Q: What does optB86b-vdW give for molybdenum diphosphide (MoP2) (space group Cmc21) (remark: doubtful: it includes the strain energy of another functional's geometry)?
A: The formation energy is -0.6 eV atom⁻¹.

Task: estimate the r2SCAN meta-GGA result for Ag3SbTe4 (space group C2/m).
Answer: unit cell dimension a 11.76 angstrom, cell parameter along the b axis 8.431 angstrom, lattice parameter c 4.335 angstrom, mass density 7.388 g/cc, avg. NN distance rNN 2.863 angstrom and β angle of the conventional unit cell 90.78 degrees

Q: What does DFT (PBEsol) give for AgSnSb (space group F-43m)?
A: The bulk modulus B0 is 68 GPa.

Q: What does DFT (PBEsol) give for Ga7P3As4 (space group R3m)?
A: The formation energy is -0.3 eV atom⁻¹.

Task: estimate the mBEEF result for In2BSbAs2 (space group Imm2) (+1% axial strain along [100] at fixed cross-section).
Answer: density of states within about 0.2 eV of the Fermi energy 0.091 states/eV per atom

Experimentally, unstrained PdSe2 (layered pentagonal, Pbca) has a band gap of 0.5 eV (optical transmission and reflection).
Q: What does HSE12s give for 1T-palladium diselenide (space group P-3m1) ([0001] axis strained uniaxially by +1.2%)?
A: The calculated band gap is 0.0 eV.

Task: estimate the vdW-DF-C09 result for Ca2Au4Zn3Ga (space group P-4m2) ([110] axis strained uniaxially by -1.5%).
Answer: calculated band gap 0.0 eV

Task: estimate the optPBE-vdW result for Hf2VTiO8 (space group C222).
Answer: cell volume per atom 13 Å³/atom

Q: What does PBE+U give for Rb2Ni2ZnO4 (space group C2/c)?
A: The largest single-site spin moment (m_max) is 1.770 μ_B.

Task: estimate the MACE-MPA-0 (machine-learned potential) result for Mg2ZrNi4Ge (space group P4/mmm).
Answer: bulk modulus B0 109 GPa

Task: estimate the rMS-RPBEl result for PdNiInSn (space group P4mm) (remark: doubtful: it includes the strain energy of another functional's geometry).
Answer: formation energy -0.2 eV atom⁻¹

Q: What does PET-OMat-S (machine-learned potential) give for BaMoSe3 (space group P63/mmc)?
A: The G_VRH is 10.92 GPa, the Hill-averaged Young's modulus is 30.25 GPa, the elastic stiffness c11 is 64.18 GPa, the elastic stiffness c12 is 33.41 GPa, the elastic stiffness c13 is 26.33 GPa and the elastic stiffness c33 is 95.97 GPa.